Computed values

## Ca8PtIn2 in P-1, Sn substituting for In, 1 in 6
PBEsol results
energy of substitution: -0.80 eV

## rhombohedral double perovskite TaBiBa₂O₆, substitutional niobium impurity at the barium site (Nb_Ba), 1 in 6
r²SCANh results
computed largest gap near EF: 1.169 eV
computed highest occupied to lowest unoccupied eigenvalue gap: 1.012 eV
net spin magnetization integrated over the cell: 1 μB
maximum site-projected spin moment: 0.149 μB
experiment: TaBiBa2O6 (R-3): band gap = 3.2 eV (film, 40 nm, optical absorption)

## Ti2AlO5 in Cmcm
optPBE-vdW results
density of states within about 0.4 eV of the Fermi energy: 0.453 states/eV per atom

## Ga2Al3N5 in C2/m
HSE06 results
V/N: 8.7 Å³ per atom